Calculated properties

Calculations on FeO₂₄P₆Sn₂Ti₃ (P1) with r²SCAN+U yield a first-order pressure coefficient of the electronic gap of 34.8 meV/GPa, a computed slope of Eg versus the natural logarithm of volume of -1.71 eV, a computed V(∂Eg^dir/∂V) of -1.84 eV, a relative change in magnetic moment per unit volumetric strain, (dM/M)/(dV/V) of 0.05 and a bulk modulus (K) of 49.2 GPa. With r2SCAN, we obtain for barium silver selenide (BaAg₄Se₃) (Cmcm) a first-order pressure coefficient of the electronic gap of 4.5 meV/GPa, a computed slope of Eg versus the natural logarithm of volume of -0.21 eV, a computed V(∂Eg^dir/∂V) of -0.21 eV and a bulk modulus (K) of 46.6 GPa. Calculations on Cs2V4O9 (I-42d) with r²SCAN+U yield a first-order pressure coefficient of the electronic gap of -1.2 meV/GPa, a computed slope of Eg versus the natural logarithm of volume of 0.05 eV, a computed V(∂Eg^dir/∂V) of 0.05 eV, a relative change in magnetic moment per unit volumetric strain, (dM/M)/(dV/V) of 0.11 and a bulk modulus (K) of 41.7 GPa. With r2SCAN, we obtain for BaMnO2Se (Cmcm) a first-order pressure coefficient of the electronic gap of 9.4 meV/GPa, a computed slope of Eg versus the natural logarithm of volume of -0.41 eV, a computed V(∂Eg^dir/∂V) of -0.41 eV, a relative change in magnetic moment per unit volumetric strain, (dM/M)/(dV/V) of 0.19 and a bulk modulus (K) of 43.8 GPa. With r2SCAN, we obtain for copper titanium fluoride (Cu₂TiF₈) (C2/m) a first-order pressure coefficient of the electronic gap of -26.2 meV/GPa, a computed slope of Eg versus the natural logarithm of volume of 1.55 eV, a computed V(∂Eg^dir/∂V) of 1.56 eV, a relative change in magnetic moment per unit volumetric strain, (dM/M)/(dV/V) of -0.02 and a bulk modulus (K) of 59.0 GPa. Calculations on strontium tetrafluoroborate (Sr(BF₄)₂) (C2/m) with r2SCAN yield a first-order pressure coefficient of the electronic gap of 128 meV/GPa, a computed slope of Eg versus the natural logarithm of volume of -4.60 eV, a computed V(∂Eg^dir/∂V) of -4.90 eV and a bulk modulus (K) of 36.0 GPa. Calculations on yttrium manganese fluoride (YMnF₇) (P2₁/c) with r²SCAN+U yield a first-order pressure coefficient of the electronic gap of 42.2 meV/GPa, a computed slope of Eg versus the natural logarithm of volume of -2.54 eV, a computed V(∂Eg^dir/∂V) of -2.48 eV, a relative change in magnetic moment per unit volumetric strain, (dM/M)/(dV/V) of 0.07 and a bulk modulus (K) of 60.2 GPa. With r²SCAN+U+rVV10, we obtain for C12H16I3KMnO15 (P1) a first-order pressure coefficient of the electronic gap of -25.4 meV/GPa, a computed slope of Eg versus the natural logarithm of volume of 0.51 eV, a computed V(∂Eg^dir/∂V) of 0.36 eV, a relative change in magnetic moment per unit volumetric strain, (dM/M)/(dV/V) of 0.00 and a bulk modulus (K) of 19.9 GPa. When ZrO2 (Pbca) is measured, the bulk modulus is 290 GPa (OI). Calculations on zirconium oxide (ZrO₂) (Pbca) with r2SCAN yield a first-order pressure coefficient of the electronic gap of 19.0 meV/GPa, a computed slope of Eg versus the natural logarithm of volume of -3.37 eV, a computed V(∂Eg^dir/∂V) of -3.37 eV and a bulk modulus (K) of 177 GPa. With r²SCAN+rVV10, we obtain for C₉H₈Cl₃NO₂ (P1̄) a first-order pressure coefficient of the electronic gap of -87.4 meV/GPa, a computed slope of Eg versus the natural logarithm of volume of 1.10 eV, a computed V(∂Eg^dir/∂V) of 1.08 eV and a bulk modulus (K) of 12.5 GPa. With r²SCAN+rVV10, we obtain for Br₆GeMg₂ (P3̄1m) a first-order pressure coefficient of the electronic gap of -89.4 meV/GPa, a computed slope of Eg versus the natural logarithm of volume of 1.63 eV, a computed V(∂Eg^dir/∂V) of 1.63 eV and a bulk modulus (K) of 18.2 GPa. With r²SCAN+rVV10, we obtain for C₆H₁₁N₃O₃ (P2₁) a first-order pressure coefficient of the electronic gap of -77.1 meV/GPa, a computed slope of Eg versus the natural logarithm of volume of 1.19 eV, a computed V(∂Eg^dir/∂V) of 1.21 eV and a bulk modulus (K) of 15.4 GPa. Calculations on bismuth iron aluminum oxide (Bi₂FeAlO₆) (R3) with r²SCAN+U yield a first-order pressure coefficient of the electronic gap of -7.3 meV/GPa, a computed slope of Eg versus the natural logarithm of volume of 0.85 eV, a computed V(∂Eg^dir/∂V) of 0.49 eV, a relative change in magnetic moment per unit volumetric strain, (dM/M)/(dV/V) of 0.01 and a bulk modulus (K) of 116 GPa. Calculations on strontium nickel fluoride (SrNi₂F₈) (C2) with r²SCAN+U yield a first-order pressure coefficient of the electronic gap of -58.9 meV/GPa, a computed slope of Eg versus the natural logarithm of volume of 2.84 eV, a computed V(∂Eg^dir/∂V) of 3.09 eV, a relative change in magnetic moment per unit volumetric strain, (dM/M)/(dV/V) of 0.04 and a bulk modulus (K) of 48.2 GPa. With r2SCAN, we obtain for K3LiIrO4 (C2/c) a first-order pressure coefficient of the electronic gap of -13.5 meV/GPa, a computed slope of Eg versus the natural logarithm of volume of 0.58 eV, a computed V(∂Eg^dir/∂V) of 0.49 eV, a relative change in magnetic moment per unit volumetric strain, (dM/M)/(dV/V) of 0.06 and a bulk modulus (K) of 43.0 GPa. Calculations on C₁₄H₂₈N₂O₄ (P1̄) with r²SCAN+rVV10 yield a first-order pressure coefficient of the electronic gap of -33.0 meV/GPa, a computed slope of Eg versus the natural logarithm of volume of 0.45 eV, a computed V(∂Eg^dir/∂V) of 0.46 eV and a bulk modulus (K) of 13.7 GPa. Calculations on C₅H₄LiNO₃S (P1̄) with r²SCAN+rVV10 yield a first-order pressure coefficient of the electronic gap of -44.5 meV/GPa, a computed slope of Eg versus the natural logarithm of volume of 0.84 eV, a computed V(∂Eg^dir/∂V) of 0.97 eV and a bulk modulus (K) of 18.9 GPa. With r²SCAN+U, we obtain for BaCr₄La₄O₁₅Ti (Cmmm) a first-order pressure coefficient of the electronic gap of -6.2 meV/GPa, a computed slope of Eg versus the natural logarithm of volume of 1.22 eV, a relative change in magnetic moment per unit volumetric strain, (dM/M)/(dV/V) of 0.23 and a bulk modulus (K) of 195 GPa. Calculations on BiCrO₆Sb (P4₂nm) with r²SCAN+U yield a first-order pressure coefficient of the electronic gap of -1.1 meV/GPa, a computed slope of Eg versus the natural logarithm of volume of 0.20 eV, a computed V(∂Eg^dir/∂V) of 0.38 eV, a relative change in magnetic moment per unit volumetric strain, (dM/M)/(dV/V) of 0.32 and a bulk modulus (K) of 181 GPa. With r2SCAN, we obtain for barium zirconium vanadium oxide (BaZrV₂O₈) (C2/m) a first-order pressure coefficient of the electronic gap of 31.9 meV/GPa, a computed slope of Eg versus the natural logarithm of volume of -1.23 eV and a bulk modulus (K) of 38.4 GPa. With r2SCAN, we obtain for CaO₈P₂Pt (P3̄) a first-order pressure coefficient of the electronic gap of 24.7 meV/GPa, a computed slope of Eg versus the natural logarithm of volume of -1.81 eV, a computed V(∂Eg^dir/∂V) of -1.68 eV and a bulk modulus (K) of 73.3 GPa. Calculations on K6CdTe4 (P63mc) with r²SCAN+rVV10 yield a first-order pressure coefficient of the electronic gap of -131 meV/GPa, a computed slope of Eg versus the natural logarithm of volume of 1.77 eV, a computed V(∂Eg^dir/∂V) of 1.77 eV and a bulk modulus (K) of 13.5 GPa. As measured, Al4C4Si (P63mc) has a bulk modulus of 182 GPa (powder, 295 K, energy-dispersive synchrotron X-ray diffraction to 6 GPa). Calculations on α-Al₄C₄Si with r2SCAN yield a first-order pressure coefficient of the electronic gap of -0.3 meV/GPa, a computed slope of Eg versus the natural logarithm of volume of 0.06 eV, a computed V(∂Eg^dir/∂V) of 0.10 eV and a bulk modulus (K) of 180 GPa. With r²SCAN+U, we obtain for F₆MgO₂V₂ (P1) a first-order pressure coefficient of the electronic gap of -52.8 meV/GPa, a computed slope of Eg versus the natural logarithm of volume of 1.91 eV, a computed V(∂Eg^dir/∂V) of 1.90 eV, a relative change in magnetic moment per unit volumetric strain, (dM/M)/(dV/V) of 0.09 and a bulk modulus (K) of 36.3 GPa. With r2SCAN, we obtain for TlFeS2 (C2/m) a first-order pressure coefficient of the electronic gap of -41.0 meV/GPa, a computed slope of Eg versus the natural logarithm of volume of 0.79 eV, a computed V(∂Eg^dir/∂V) of 0.70 eV, a relative change in magnetic moment per unit volumetric strain, (dM/M)/(dV/V) of 0.23 and a bulk modulus (K) of 19.4 GPa. With r²SCAN+rVV10, we obtain for S₆SrTe₃ (Cmc2₁) a first-order pressure coefficient of the electronic gap of -66.5 meV/GPa, a computed slope of Eg versus the natural logarithm of volume of 1.60 eV, a computed V(∂Eg^dir/∂V) of 1.10 eV and a bulk modulus (K) of 24.1 GPa. With r²SCAN+U, we obtain for Mn7F16 (R-3) a first-order pressure coefficient of the electronic gap of 21.3 meV/GPa, a computed slope of Eg versus the natural logarithm of volume of -1.49 eV, a computed V(∂Eg^dir/∂V) of -1.52 eV, a relative change in magnetic moment per unit volumetric strain, (dM/M)/(dV/V) of 0.05 and a bulk modulus (K) of 70.1 GPa. Calculations on potassium gold bromide (K₄AuBr₃) (Cmmm) with r²SCAN+rVV10 yield a first-order pressure coefficient of the electronic gap of 4.5 meV/GPa, a computed slope of Eg versus the natural logarithm of volume of -0.08 eV, a computed V(∂Eg^dir/∂V) of -0.08 eV and a bulk modulus (K) of 16.9 GPa. Calculations on Ba2BiInSe5 (Cmc21) with r²SCAN+rVV10 yield a first-order pressure coefficient of the electronic gap of -8.8 meV/GPa, a computed slope of Eg versus the natural logarithm of volume of 0.35 eV, a computed V(∂Eg^dir/∂V) of 0.16 eV and a bulk modulus (K) of 40.1 GPa. Calculations on AlBa₃ClSe₄ (Pnma) with r²SCAN+rVV10 yield a first-order pressure coefficient of the electronic gap of 1.9 meV/GPa, a computed slope of Eg versus the natural logarithm of volume of -0.07 eV, a computed V(∂Eg^dir/∂V) of -0.26 eV and a bulk modulus (K) of 39.1 GPa. Calculations on BaNi2V2O8 (R-3) with r²SCAN+U yield a first-order pressure coefficient of the electronic gap of -2.7 meV/GPa, a computed slope of Eg versus the natural logarithm of volume of 0.18 eV, a computed V(∂Eg^dir/∂V) of 0.17 eV, a relative change in magnetic moment per unit volumetric strain, (dM/M)/(dV/V) of 0.04 and a bulk modulus (K) of 64.8 GPa. Calculations on ZnIrTeO6 (P-31c) with r2SCAN yield a first-order pressure coefficient of the electronic gap of -9.4 meV/GPa, a computed slope of Eg versus the natural logarithm of volume of 1.26 eV, a computed V(∂Eg^dir/∂V) of 1.18 eV, a relative change in magnetic moment per unit volumetric strain, (dM/M)/(dV/V) of 0.33 and a bulk modulus (K) of 135 GPa.